Experimentally, BP (F-43m) has a highest zone-centre phonon of 794 cm⁻¹ (zinc blende, 300 K, Raman scattering).
Q: What does GGA-PBE give for zinc-blende BP (F-43m) (remark: without LO-TO splitting)?
A: The highest-frequency Γ mode without LO–TO splitting is 800 cm^-1.

Q: What does GGA-PBEsol give for tin dioxide (P3₂21) (remark: doubtful)?
A: The m_h* (harmonic average over directions) is 6.994 m₀.

Q: What does SevenNet-0 (machine-learned potential) give for NiW3 (Fm-3m)?
A: The bulk modulus K is 289 GPa.

Task: estimate the GGA-PBE result for TaTiN₂ (R3̄m).
Answer: lattice parameter along the a axis 3.061 Å, unit cell dimension c 15.09 Å, crystal density 10.45 g/cm³, avg. NN distance r_NN 2.157 Å and shortest Ti–X distance (X any atom) 2.145 Å

Q: What does MS2 give for Sn₂GeTe₃ (P3̄m1) (-1% isotropic strain within the (0001) plane) (remark: doubtful)?
A: The elastic strain energy is 1.398 meV/atom.

Q: What does GGA-PBE give for Al₃AsSb₂ (P3m1) (-1.5% isotropic strain within the (112̄0) plane)?
A: The volume per atom is 27 Å³ per atom.

Q: What does r²SCAN give for WCS (C2/m) (under 10 GPa pressure)?
A: The longest W–X distance (X = first-shell neighbor) is 2.172 Å and the dilatation ΔV/V is -3.800 %.

Q: What does PW91 give for W₃TiSi₈ (Immm) (remark: doubtful: the average over energy may be far from the value at the Fermi level itself, and can even change the other way)?
A: The density of electronic states g(E) within roughly 0.4 eV on either side of the Fermi level is 0.260 states/eV per atom.

Q: What does LDA give for ordered In₀.₅Al₀.₅Bi (P4̄m2) (+2.4% biaxial (001) strain at constant perpendicular cell length)?
A: The elastic strain energy is 11.09 meV/atom and the direction-averaged in-plane stress σ_ip (positive for tension) is 2.039 GPa.

Task: estimate the HSE06@PBE result for matlockite-type BaFCl (P4/nmm).
Answer: calculated energy gap 6.9 eV

When InGaO3 (P63/mmc) is measured, the volume is 11.42 Å³/atom (diffraction).
Q: What does GGA-PBE give for InGaO₃ (Cm)?
A: The volume per atom is 13 Å³ per atom.

Task: estimate the PET-OMat-S (machine-learned potential) result for Nb₂Zr₂HfN₅ (Immm) (+2% isotropic strain within the (001) plane).
Answer: volume per atom 12 Å³ per atom